First-principles data

Q: What does DFT-PBE give for LaSeCl in Pnma?
A: The crystallographic density Dx is 5.48 g/cc, the energy relative to competing phases is 13 meV per atom and the cohesive energy of the solid is 4.98 eV/atom.

Q: What does DFT-r2SCAN give for TlPdF3 in P63/mmc?
A: The volume per atom is 16.6 Å³ per atom.

Task: estimate the DFT-r2SCAN result for InMo3Te3 in P63/m.
Answer: crystallographic density Dx 7.10 g/cc, energy relative to competing phases -8 meV per atom and cohesive energy of the solid 4.02 eV/atom

Task: estimate the DFT-HSE06 result for BaLa2S4 in Pnma.
Answer: magnetic moment 0.00 μB per atom

Task: estimate the DFT-r2SCAN result for CrSiO3(OH) in Pm.
Answer: shear elastic modulus 161 GPa and elastic modulus 386 GPa

Q: What does DFT-r2SCAN give for Gd3Ag2In in P-3m1?
A: The crystallographic density Dx is 8.76 g/cc, the energy relative to competing phases is 3 meV per atom, the cohesive energy of the solid is 3.74 eV/atom and the density of states at the Fermi energy is 0.85 per eV per atom.

Task: estimate the DFT-PBE result for 1T-ZrTe2 in P-3m1.
Answer: ΔHf -0.89 eV/atom
Experiment gives it a formation enthalpy of -294.1 kJ/mol (powder, 298.15 K, fluorine combustion calorimetry).

Task: estimate the DFT-HSE06 result for Tl2Cu2SiSe4 in C2.
Answer: calculated energy band gap 1.21 eV

Q: What does r2SCAN+rVV10 give for ScI3 in R-3?
A: The ΔHf is -1.44 eV/atom.
In experiments on ScI3 (R-3), the formation enthalpy is -552 kJ/mol (FeCl3 type, 298 K).

Task: estimate the DFT-PBE result for K2NiAs2 in Cmcm.
Answer: ΔHf -0.26 eV/atom

Task: estimate the rev-vdW-DF2 result for HfTiC in F-43m.
Answer: crystallographic density Dx 8.87 g/cc, energy relative to competing phases 36 meV per atom and density of states at the Fermi energy 0.35 per eV per atom

Q: What does DFT-PBE give for YCuAs2 in P4/nmm?
A: The crystallographic density Dx is 6.63 g/cc, the energy relative to competing phases is -43 meV per atom, the cohesive energy of the solid is 4.24 eV/atom and the density of states at the Fermi energy is 0.25 per eV per atom.

Q: What does PBE force theorem, Monte Carlo give for MnNi2Pt in P4/mmm (transition: Curie)?
A: The Curie temperature TC from force-theorem exchange parameters is 741 K.

Q: What does DFT-r2SCAN give for GdMgAg in P-62m?
A: The crystallographic density Dx is 6.69 g/cc and the density of states at the Fermi energy is 0.76 per eV per atom.

Task: estimate the DFT-r2SCAN result for IrBe2 in P-62m.
Answer: ΔHf -0.57 eV/atom

Task: estimate the r2SCAN linear response result for Ba2MnCrO6 in R-3m (transition: Curie).
Answer: linear-response mean-field estimate of the Curie point 505 K, paramagnetic Curie temperature θp from linear-response theory -406 K, energy width of the spin-wave dispersion from a linear-response (LR) calculation 163 meV and linear-response spin-wave stiffness constant 1092 meV Å²